Calculated properties

formula  space group  system  theory  result  measured
cubic BaO3Zr  -  -2.4% uniaxial strain along [111]  DFT-PBEsol  CBM effective mass 0.46 m₀  -
MnNaO2  P-1, no. 2  at 4.5 GPa  DFT-PBE  unit-cell parameter a 2.844 Å; b 3.171 Å; cell parameter along the c axis 5.496 Å; mass per unit volume 4.281 g cm⁻³; average nearest-neighbour interatomic distance 2.020 Å  MnNaO2 (β, Pmmn) at ambient pressure: density = 4.2 g/cm³
ordered Cs0.5K0.5Cl  R-3m, no. 166  at 2 GPa  DFT-PBEsol  mean atomic volume 32.2 Å3/atom  -
ordered GeS0.5Se0.5  -  ultrathin sheet  DFT-PBEsol  ionisation energy 4.27 eV  -
ordered W0.5Mo0.5Si2  P2, no. 3  -2.4% biaxial strain in the (001) plane  DFT-PBEsol  mean atomic volume 12.9 Å3/atom  -
In3O14Si2Sr3Ta  P321, no. 150  -  DFT (r2SCAN)  formation energy from the elements -2.77 eV atom⁻¹  -
CoNi  R-3m, no. 166  -  DFT-PBEsol  magnetic moment 1.12 μ_B/atom  CoNi (Fm-3m): saturation moment per atom = 1.2 μB (extrapolated to 0 K and infinite field, magnetic induction)
Al2AuInP4  Pmm2, no. 25  -0.8% uniaxial strain along [010]  DFT-PBEsol  longest P bond length in the first coordination shell 2.555 Å; mean strain normal to the load axis 0.281 %  -
AsMnNi  P-62m, no. 189  at 6 GPa  DFT (r2SCAN)  magnetic moment 1.16 μ_B/atom  -
CGe4Si5  R3m, no. 160  +2% uniaxial strain along [0001]  rVV10  average DOS within approximately ±0.2 eV of the Fermi level 0.068 states/eV per atom  -
ordered Sn0.125Si0.875  P21/m, no. 11  -1.6% uniaxial strain along [001]  GFN1-xTB (tight binding)  average DOS within approximately ±0.4 eV of the Fermi level 0.123 states/eV per atom; E_strained − E_unstrained 2.109 meV/atom; uniaxial stress (tension positive) -1.930 GPa  -
Ag4Cu3Al3  Amm2  at 10 GPa  DFT-PBEsol  average DOS within approximately ±0.2 eV of the Fermi level 0.249 states/eV per atom  -
NaNO2  Imm2  -1.2% biaxial strain in the (100) plane  DFT (r2SCAN)  computed lowest direct bandgap 3.029 eV  unstrained NaNO2 (Imm2): optical gap = 3.14 eV (293.15 K, optical absorption edge)
AuGaS2  P-6m2, no. 187  on the lattice of AuGaSe2  PBE+D3(BJ)  average DOS within approximately ±0.4 eV of the Fermi level 0.609 states/eV per atom  -
Co4NbTi  F-43m, no. 216  -  DFT (LDA)  average DOS within approximately ±0.2 eV of the Fermi level 1.599 states/eV per atom; highest spin magnetic moment among all atomic sites 0.001 μB  -
AlBiO3  R-3c, no. 167  -  PBE+D3(BJ)  directional harmonic mean hole mass ⟨1/mh*⟩⁻¹ 1.032 m₀  -
Ba2CrFeO5  Cc, no. 9  -  DFT (r2SCAN)  magnetic moment 0.00 μ_B/atom  -
NdS  Fm-3m, no. 225  -2.4% uniaxial strain along [001]  DFT-PBE  mean atomic volume 23.7 Å3/atom  unstrained NdS (Fm-3m): volume = 23.33 Å³/atom (diffraction)
ordered AlP0.5As0.5  R3m, no. 160  -  DFT (LDA)  mean atomic volume 21.3 Å3/atom  -
LiLaSb2O7  I-4m2  -4.5% biaxial strain in the (001) plane, other dimensions held  SCAN  computed band-gap energy 1.25 eV  -
MoS4Ti  P-6m2, no. 187  -  r2SCAN+D3(BJ)  formation energy from the elements -1.22 eV atom⁻¹  -
C6Ta5Zr  P-3m1, no. 164  -3% biaxial strain in the (0001) plane, other dimensions held  DFT-PBEsol  average DOS within approximately ±0.4 eV of the Fermi level 0.285 states/eV per atom  -
Cu2CoSnS4  Fmm2  -  PET-OMat-S (machine-learned potential)  mean atomic volume 19.8 Å3/atom  Cu2CoSnS4 (I-42m): volume = 19.63 Å³/atom (diffraction)
HfN  P63/mmc  -2% biaxial strain in the (0001) plane  PET-MAD-S 1.6 (machine-learned potential)  lowest Γ-point phonon frequency excluding acoustic modes (imaginary reported as negative) 140.6 cm-1  -
wurtzite AlN  P63mc, no. 186  +0.75% uniaxial strain along [11-20]  MACE-MPA-0+D3(BJ) (machine-learned potential)  E_strained − E_unstrained 0.536 meV/atom; uniaxial stress (tension positive) 2.226 GPa  -
Al2As3In2P  R3m, no. 160  on the lattice of In2Ga2PAs3  DFT (LDA)  directional harmonic mean hole mass ⟨1/mh*⟩⁻¹ 0.134 m₀  -
BC2V  P3m1, no. 156  -  PET-OMat-S (machine-learned potential)  formation energy from the elements 0.43 eV atom⁻¹  -
HfNbO8Ti2  Cmm2, no. 35  -  PET-OMat-S (machine-learned potential)  mean atomic volume 11.6 Å3/atom  -
BiCo10Cr5In4  R-3m, no. 166  -  DFT-PBE  unit-cell parameter a 4.249 Å; cell parameter along the c axis 52.10 Å  -
Ag3Cd  P63/mmc, no. 194  +1% uniaxial strain along [11-20]  DFT-PBE  computed band-gap energy 0.00 eV  -
ordered Sc0.5In0.5N  P3m1, no. 156  -  AM05  computed lowest direct bandgap 1.391 eV  -
MgS6Zn5  Cm, no. 8  at 2 GPa  DFT-PBE  directional harmonic mean hole mass ⟨1/mh*⟩⁻¹ 0.504 m₀  -